| formula | symmetry | case | theory | mean atomic volume [Å^3/atom] | expt. |
|---|---|---|---|---|---|
| ε-Cu3Sn | Pmmn | +1.2% biaxial strain in the (001) plane | PBEsol | 14.0 | unstrained Cu3Sn (Pmmn): volume 14.05 Å³/atom (diffraction) |
| Mo3CrN4 | P-6m2 | - | PBE | 9.6 | - |
| Pt3NaB | P6/mmm | - | r2SCAN | 14.8 | volume 14.67 Å³/atom (diffraction) |
| dimolybdenum carbide | Pbcn | [100] axis strained uniaxially by -1.5% | PET-MAD-S 1.6 (machine-learned potential) | 12.4 | - |
| ZnMgO2 | I-42d | (100) in-plane biaxial strain of -0.5% | PBEsol | 11.8 | - |
| AlGaIn2S6 | R3 | R3-ordered, unlike-pair fraction 62% | PBEsol | 19.7 | - |
| Pt2Co2RuSi10 | I4mm | at p = 12 GPa | PBE | 13.7 | - |
| InZr2S3 | P-3m1 | at p = 0.5 GPa | MACE-MPA-0 (machine-learned potential) | 21.0 | - |